orthorhombic SrO3 [Aea2, orthorhombic], Cs-on-Sr substitution by the study of a defect (r2SCAN, against HSE06's band edges, with one trapped carrier's self-interaction removed) → defect formation energy for a midgap Fermi level, minimized over the allowed atomic chemical potentials 0.45 eV
Ta5VC6 [C2/m] by r2SCAN → shear modulus μ 224 GPa, modulus of elasticity 544 GPa
monoclinic ordered Ga0.25Al0.75N (001) [Pm, monoclinic] by r2SCAN+rVV10 → semilocal EA 1.98 eV, semilocal IP 6.29 eV
SrCoOSe [P63mc], (21-30) surface by r2SCAN+rVV10 → specific surface energy 0.88 J m⁻²
Gd15LuCu16O48 [R3] by HSE06 → ΔHf -1.94 eV per atom
RuTe7Se32 [P1] by HSE06 → theoretical smallest valence-to-conduction band separation at the same k-point 0.94 eV
monoclinic Zn3In2Te6 [C2, monoclinic] by r2SCAN+rVV10 → shear modulus μ 20 GPa, modulus of elasticity 50 GPa
tetragonal ordered ZnSe0.5S0.5 [P-4m2, tetragonal] by PBEsol → ΔHf -0.74 eV per atom
chalcopyrite magnesium germanium diarsenide, carriers: electrons by PBEsol, with HSE06's band energies → mobility of electrons along the most favourable axis, calculated with full matrix elements 4100 cm²/Vs, ab-plane electron mobility μe for tetragonal, trigonal or hexagonal symmetry 3600 cm²/Vs, electron mobility along the c axis of a tetragonal, trigonal or hexagonal crystal 4100 cm²/Vs, weighted electron mobility μ(m*_DOS/me)^(3/2) 130 cm²/Vs, momentum relaxation time τm of electrons 250 fs, magnitude of the Seebeck coefficient at an electron concentration of 10¹⁸ cm⁻³ in that model 180 μV/K
tetragonal MnPd [P4/mmm, tetragonal] by OFR2 → atomic volume 14.1 Å^3/atom [experimental value: volume = 14.84 Å³/atom (diffraction)]
Lu3Co11B4 [P6/mmm] by r2SCAN → atomic volume 11.5 Å^3/atom
monoclinic Ca12YFe3Al4Zr8Si4O48 [C2, monoclinic] by r2SCAN+U → theoretical smallest valence-to-conduction band separation at the same k-point 3.19 eV, theoretical energy gap including spin-orbit interaction 3.19 eV
orthorhombic Fe5Ir3 (112) [Cmmm, orthorhombic] by r2SCAN → workfunction 4.52 eV
hexagonal AuScO2 [P63/mmc, hexagonal] by r2SCAN → theoretical energy band gap 2.20 eV
1T-platinum(IV) sulfide, scheme: MBD-FI, parts: layers by HSE06 without dispersion (on r2SCAN+rVV10's structures) → exfoliation energy per unit area from dispersion-uncorrected HSE06 -6.1 meV Å⁻²
monoclinic Rb2U2O7 (rubidium diuranate) [P21/c, monoclinic] by r2SCAN → D_calc 6.41 g/cc, energy above the lowest-energy combination of other phases 12 meV per atom, atomisation energy per atom 5.99 eV per atom
monoclinic Na3ErBr6 [P21/c, monoclinic] by r2SCAN+rVV10 → shear modulus μ 11 GPa, modulus of elasticity 27 GPa
Sc7Au2Te2 [Imm2] by r2SCAN+rVV10 → magnetization M 0.00 μB/atom
Sr3FeN3 [P63/m] by r2SCAN → theoretical energy band gap 0.00 eV
monoclinic SiSeS [P21/c, monoclinic], I-on-Se substitution by the study of a defect (r2SCAN+rVV10, against HSE06's band edges) → defect formation energy for a midgap Fermi level, minimized over the allowed atomic chemical potentials 1.83 eV
Na4GaTiSi2O8(PO4) [Cc] by r2SCAN → ΔHf -2.63 eV per atom
HfPtZn [Pnma] by r2SCAN → B0 153 GPa
Hf4ZrC5 [I4/m], dilute Cu solute by r2SCAN → dissolution energy of copper 1.98 eV, heat of solution of copper at its solubility limit 2.01 eV, ΔV per Cu atom 10.0 Å3, ΔH_sol(saturation) − ΔH_sol(elemental reference) 0.03 eV
tetragonal Ti4ZnGe7 [I-4m2, tetragonal] by LDA → magnetization M 0.00 μB/atom
hexagonal MnFeAl [P63/mmc, hexagonal] by r2SCAN → ΔHf -0.17 eV per atom
rhombohedral PN5S3F2 (40-41) [R3m, rhombohedral] by r2SCAN+rVV10 → specific surface energy 0.14 J m⁻²
orthorhombic LaPtSn2 [Immm, orthorhombic] by r2SCAN → D_calc 9.50 g/cc, energy above the lowest-energy combination of other phases -6 meV per atom, atomisation energy per atom 4.96 eV per atom, density of states at the Fermi energy 0.38 per eV per atom
half-Heusler zirconium nickel stannide (111) [F-43m, cubic], without spin polarization by r2SCAN → specific surface energy 1.89 J m⁻²
tetragonal Ag2ZnSiSe4 [I-4, tetragonal] by HSE06+D3 → magnetization M 0.00 μB/atom
trigonal Mg3SeS2 [P-3m1, trigonal] by r2SCAN → ΔHf -1.59 eV per atom
monoclinic Hf3ZrO (021) [Cm, monoclinic] by r2SCAN → specific surface energy 2.00 J m⁻²
rock-salt ScS [Fm-3m], (100) surface by r2SCAN+rVV10 → specific surface energy 0.77 J m⁻²